Simulation summary

Task: estimate the r2SCAN result for CaScB3O7 in #4.
Answer: bulk modulus 207 GPa

Task: estimate the r2SCAN+rVV10 result for a (010) slab of Zn2NI in #61.
Answer: surface energy γ 0.71 J/m²

Q: What does r2SCAN+rVV10 give for pilsenite (Bi4Te3)?
A: The magnetic moment is 0.00 μB per atom.

Task: estimate the r2SCAN+rVV10 result for rosiaite-type PbSb2O6.
Answer: mean atomic volume 14.5 Å3/atom
Experimentally, PbSb2O6 (P-31m) has a volume of 14.49 Å³/atom (diffraction).

Q: What does r2SCAN+rVV10 give for HgP2 in I4122?
A: The density is 6.57 g cm⁻³, the energy above the convex hull of competing phases is 23 meV per atom, the E_coh is 2.59 eV/atom and the DOS at the Fermi level is 0.06 per eV per atom.

Q: What does r2SCAN give for MgAlSiBAs4 in #82?
A: The density is 3.96 g cm⁻³, the energy above the convex hull of competing phases is 107 meV per atom and the E_coh is 3.75 eV/atom.

Q: What does r2SCAN+rVV10 give for a (100) slab of Sn3Te2Se in #62?
A: The E_vac − E_VBM is 4.37 eV.

Task: estimate the PBEsol result for FePd in #123.
Answer: average current spin polarisation with electron–phonon scattering alone 93 %, largest phonon-limited transport spin polarisation along any direction 98 %, unsigned mean current spin polarisation with phonon scattering alone 93 % and ρph(300 K) along the most conductive axis 3.10 μΩ-cm

Q: What does HSE06 give for SrCu2O4 in Cmmm?
A: The E_f is -1.23 eV/atom.

Q: What does r2SCAN+U give for Mg3Ni2Mn3O8 in #166?
A: The density is 5.08 g cm⁻³ and the energy above the convex hull of competing phases is 34 meV per atom.

Task: estimate the r2SCAN result for Sc2B3 in Cmcm.
Answer: computed band-gap energy 0.00 eV

Task: estimate the r2SCAN result for spinel MgIn2O4 (temperature: 300).
Answer: c-axis κ_lat at room temperature from first-principles Boltzmann transport (r²SCAN) 24.69 W/(m K)

Q: What does r2SCAN+U give for CsCuO in I4/mmm (temperature: 300)?
A: The κL along c at room temperature (r2SCAN+U, phonon BTE) is 1.35 W/(m K).

Task: estimate the r2SCAN result for Ba5Bi6O18 in #15.
Answer: density 7.71 g cm⁻³, energy above the convex hull of competing phases 9 meV per atom, E_coh 4.42 eV/atom and DOS at the Fermi level 0.09 per eV per atom

Q: What does HSE06 with independent particles give for zinc-blende ZnS in F-43m (wavelength: 193)?
A: The α_HSE06(193 nm) is 55.46 per μm, the ε∞ (HSE06-IPA) is 4.95 and the Abbe number from the HSE06 band structure is 19.7.
As measured, it has an electronic permittivity of 5.13.

Task: estimate the r2SCAN result for a (331) slab of BaCaIr4 in #216.
Answer: surface energy γ 1.23 J/m²

Q: What does r2SCAN give for BaRe2O8 in #147?
A: The modulus of elasticity in shear is 6 GPa and the Young modulus is 15 GPa.

Task: estimate the PBEsol result for In2S in #164.
Answer: magnetic moment 0.00 μB per atom

Q: What does r2SCAN give for LaRu2IrB2 in #65?
A: The computed band-gap energy is 0.00 eV.

Task: estimate the r2SCAN result for a (10-11) slab of Ag2PdO3 in #161 (remark: may be polar).
Answer: surface energy γ 0.85 J/m²

Task: estimate the r2SCAN+U result for a (100) slab of bunsenite (NiO).
Answer: surface energy γ 1.14 J/m²

Task: estimate the r2SCAN+rVV10 result for PbSn2TeSe2 in Pnma.
Answer: energy above the convex hull of competing phases 28 meV per atom

Task: estimate the r2SCAN+rVV10 result for MgZnTe2 in #122.
Answer: E_f -0.77 eV/atom

Q: What does HSE06 give for CrSiP2ON5 in Cm?
A: The computed band-gap energy is 3.92 eV.